Task: estimate the LDA (VWN) result for Ca3ZnO4 (space group R-3m).
Answer: electron band mass 0.45 m_e

Q: What does PET-OMat-S (machine-learned potential) give for C11Si (space group Cm)?
A: The formation energy from the elements is 0.29 eV/atom.

Q: What does DFT-PBEsol give for Ge4SSe2Te (space group Pm) (under uniaxial strain of +4.5% in the [001] direction)?
A: The calculated energy gap is 0.45 eV.

Q: What does DFT-r2SCAN give for Si2GeSn (space group P3m1) (remark: doubtful: the gap is so narrow that the bands may be crossed or inverted)?
A: The calculated direct gap Eg,dir is 0.067 eV.

Task: estimate the DFT-PBEsol result for L10 GaMn (space group P4/mmm) (remark: not the ground state).
Answer: V/N 12.8 Å^3/atom

Task: estimate the PET-OMAD-S (machine-learned potential) result for InGa3O6 (space group R3) (under uniaxial strain of -0.75% in the [0001] direction).
Answer: V/N 10.4 Å^3/atom

Task: estimate the DFT-PBEsol result for Sn4Ge9Si3 (space group P3m1).
Answer: density of states within about 0.4 eV of the Fermi energy 0.129 states/eV per atom

Task: estimate the SCAN result for Ga6AlP2As5 (space group R3m) (under uniaxial strain of +2% in the [0001] direction).
Answer: electron band mass 0.07 m_e

Task: estimate the DFT-PBE result for B2 WMo (space group Pm-3m).
Answer: incompressibility 282 GPa

Q: What does DFT (LDA) give for RuCuGa4 (space group Pmmm) ((001) biaxial strain, ε∥ = +1.5%, ε⊥ = 0)?
A: The density of states within about 0.2 eV of the Fermi energy is 0.366 states/eV per atom, the strain energy per atom is 4.967 meV/atom and the average in-plane stress (tensile positive) is 3.629 GPa.

Task: estimate the PBE+D3(BJ) result for hexagonal La2O3 (space group P-3m1) (-2% biaxial strain in the (0001) plane).
Answer: electron band mass 1.36 m_e

Q: What does PBE+D3(BJ) give for HfSnS4 (space group P-3m1) (under biaxial strain of +1.2% in the (0001) plane)?
A: The strain perpendicular to the (0001) plane is -0.682 %.

Q: What does DFT-PBE give for In3AlO6 (space group R32) (ordered R3 structure with 38% unlike-atom pairs)?
A: The V/N is 12.0 Å^3/atom.

Q: What does r2SCAN+D3(BJ) give for a 2D slab of SnS2 (+4% uniaxial strain along the shortest lattice vector, other dimensions fixed)?
A: The lowest zone-center optical phonon frequency (negative if imaginary) is 184.4 cm^-1.

Task: estimate the DFT (LDA) result for Sc2GaAl2N5 (space group R3m) (fixed In2GaAl2N5 cell).
Answer: electron band mass 1.28 m_e

Task: estimate the DFT (LDA) result for TlBiSe2 (space group R-3m).
Answer: lowest zone-center optical phonon frequency (negative if imaginary) 50.95 cm^-1

Task: estimate the HSEsol result for Cu2InAlO4 (space group P-3m1) (under biaxial strain of +1% in the (10-10) plane) (remark: doubtful: the step to a band edge, which was taken from another method's bands, may not hold here).
Answer: calculated energy gap 1.97 eV

Q: What does LAK give for MoTiCN (space group Pm) (fixed CrTiCN cell)?
A: The density of states within about 0.4 eV of the Fermi energy is 0.266 states/eV per atom.

Task: estimate the DFT (LDA) result for Ruddlesden-Popper Sr2ZrO4 (space group I4/mmm) (under uniaxial strain of -1.6% in the [001] direction) (remark: doubtful).
Answer: harmonic average of the effective mass of holes over crystal directions 1.458 m_e

Task: estimate the DFT-PBE result for SnGe (space group P63mc).
Answer: total energy with respect to the P2 structure -121.1 meV/atom

Task: estimate the DFT-PBE result for In8TeSeS6 (space group Cm) (under biaxial strain of -0.5% in the (010) plane).
Answer: harmonic average of the effective mass of holes over crystal directions 0.845 m_e

Task: estimate the DFT-r2SCAN result for SrMgO2 (space group Pnma).
Answer: electron band mass 0.38 m_e

Task: estimate the rev-vdW-DF2 result for GeSi2C3 (space group P3m1).
Answer: formation energy from the elements 0.52 eV/atom

Q: What does DFT (LDA) give for rock-salt ZrN (space group Fm-3m)?
A: The density of states within about 0.2 eV of the Fermi energy is 0.314 states/eV per atom, the avg. Fermi velocity vF is 10.65 10⁵ m/s, the Hill shear modulus is 169.5 GPa, the Hill Young's modulus EH is 424.6 GPa, the stiffness matrix element C11 is 626.1 GPa and the stiffness matrix element C12 is 115.7 GPa.
Experiment gives it a shear modulus of 160 GPa, a Young's modulus of 495 GPa (fcc), a C11 of 471 GPa (295 K, neutron scattering) and a C12 of 88 GPa (295 K, neutron scattering).

Task: estimate the DFT-r2SCAN result for SrScC4 (space group C2/m).
Answer: total density of states (TDOS) at EF 0.179 states/eV per atom

Task: estimate the DFT-r2SCAN result for RuMnO4 (space group Pmmm) (remark: doubtful: it includes the strain energy of another functional's geometry).
Answer: formation energy from the elements -1.58 eV/atom

Q: What does HSE06@PBE give for β-Hg2MoO4 (space group P21/c) (under uniaxial strain of +1.6% in the [001] direction)?
A: The calculated direct gap Eg,dir is 2.931 eV.

Q: What does PET-OMat-S (machine-learned potential) give for GeS (space group R3m)?
A: The V/N is 21.1 Å^3/atom.
As measured, GeS (Pnma) has a volume of 20.48 Å³/atom (diffraction).

Q: What does rVV10 give for hcp Ag (space group P63/mmc) (+1.5% biaxial strain in the (11-20) plane)?
A: The density of states within about 0.2 eV of the Fermi energy is 0.292 states/eV per atom, the avg. Fermi velocity vF is 13.38 10⁵ m/s and the average in-plane stress (tensile positive) is 1.876 GPa.

Task: estimate the DFT-PBE result for HfTiZr2S8 (space group C222) (under biaxial strain of +1.5% in the (100) plane).
Answer: V/N 23.7 Å^3/atom

Task: estimate the WC result for HfRu2NiSi4 (space group Pm).
Answer: density of states within about 0.2 eV of the Fermi energy 0.336 states/eV per atom

Task: estimate the PBE+D4 result for In2AlN2As (space group P3m1).
Answer: V/N 17.2 Å^3/atom